NiMnSrGe2 [F222, orthorhombic], I-4m2 order
functional: r2SCAN meta-GGA
cell volume per atom: 18.8 Å3/atom

Pd6Ge2Si [P-62m, hexagonal]
functional: PET-OMat-S (machine-learned potential)
cell volume per atom: 15.0 Å3/atom

TeAsI [Cm], Pm order with 50% unlike pairs
functional: MACE-MPA-0+D3(BJ) (machine-learned potential)
cell volume per atom: 31.1 Å3/atom

CaUSi4 [C2/c]
functional: SevenNet-0 (machine-learned potential)
cell volume per atom: 19.2 Å3/atom

C10H8BCl2N2 [P-1, triclinic], at 2 GPa
functional: r2SCAN+D3(BJ)-ATM
cell volume per atom: 9.8 Å3/atom
measured: C10H8BCl2N2 (P-1) at ambient pressure: volume = 11.18 Å³/atom (100 K, diffraction)

Sn3W2S6Se4 [P3m1, trigonal]
functional: r2SCAN+rVV10
cell volume per atom: 22.2 Å3/atom

CuBaPO4 [I-4, tetragonal]
functional: DFT (PBEsol)
cell volume per atom: 16.4 Å3/atom

Bi2InAu2 [P6_3/mmc, hexagonal], at 8 GPa
functional: DFT (PBEsol)
cell volume per atom: 23.6 Å3/atom

GaAl2Ir3Sr3Ba3 [Cm, monoclinic], +0.8% uniaxial strain along [010]
functional: HSEsol
cell volume per atom: 34.1 Å3/atom

Sn2HfS5Se [Cm, monoclinic], at 0.5 GPa
functional: r2SCAN+rVV10
cell volume per atom: 23.1 Å3/atom

BiSnSrBaO6 [F-43m, cubic]
functional: DFT (PBEsol)
cell volume per atom: 15.1 Å3/atom

tungsten(VI) oxide (WO3) [Pm-3m, cubic], at 20 GPa
functional: PET-OMat-S (machine-learned potential)
cell volume per atom: 13.3 Å3/atom
measured: WO3 (P21/c) at ambient pressure: volume = 13.22 Å³/atom (diffraction)

NbBaN2O8 [P-3m1, trigonal]
functional: DFT (PBEsol)
cell volume per atom: 13.0 Å3/atom

carbon disulfide (CS2) [Cmce, orthorhombic]
functional: HSE06+D3
cell volume per atom: 29.5 Å3/atom

Ta2CrGe3C6 [P3m1]
functional: HSE06 hybrid DFT
cell volume per atom: 12.7 Å3/atom

CuInO [Cmme, orthorhombic], at 7.5 GPa
functional: optB88-vdW
cell volume per atom: 14.8 Å3/atom